Computed values

- ordered Mg0.75Cd0.25O (Pm-3m), external pressure of 1.5 GPa: PBEsol lattice constant a 4.382 Å, density 4.922 g/cm³, mean distance to the nearest neighbour 2.191 Å, shortest distance from Mg to its first shell of neighbours 2.191 Å, longest distance from Mg to its first shell of neighbours 2.191 Å, change in volume -0.943 %
- CsMnTiF7 (Cmcm): PBE+U volume 15.3 Å³ per atom
- ordered W0.5Mo0.5N (Pmm2), biaxially strained by +0.5% in the (010) plane: LDA longest distance from N to its first shell of neighbours 2.198 Å, strain normal to the (010) plane -0.357 %
- Cu3ZnSSe3 (Pm): AM05 computed band gap 0.00 eV
- bcc Co: revPBE volume 11.4 Å³ per atom [experiment: Co (Fm-3m): volume = 11.13 Å³/atom (291 K, diffraction)]
- In2Ga2SSe3, free-standing 2D crystal, isotropic in-plane strain of +4.8%: HSE06@PBE (remark: doubtful) ionization potential 6.25 eV
- Y3Sc2InSb6 (yttrium scandium indium antimonide) (P3m1): r2SCAN volume 28.2 Å³ per atom
- W2MoSi6 (tungsten molybdenum silicide) (C2/m), biaxially strained by +1% in the (010) plane: r2SCAN (remark: without LO-TO splitting) highest zone-center phonon frequency 437 cm⁻¹
- FeNi5 (P-3m1), at 6 GPa: PET-OMat-S (machine-learned potential) volume 10.4 Å³ per atom
- Y3AlO6 (R3), +1.6% biaxial strain in the (0001) plane: CHGNet 0.3.0 (machine-learned potential) volume 13.1 Å³ per atom
- Pb2SnRuO6 (lead tin ruthenium oxide) (P4/mmm): SevenNet-l3i5 (machine-learned potential) (remark: without LO-TO splitting) highest zone-center phonon frequency 711 cm⁻¹
- 2H-NbS2 (P6_3/mmc): GFN1-xTB (tight binding) (remark: doubtful: it relaxed to a cell whose proportions differ from the given one's by over 8%) density of states within about 0.2 eV of the Fermi level 1.461 states/eV per atom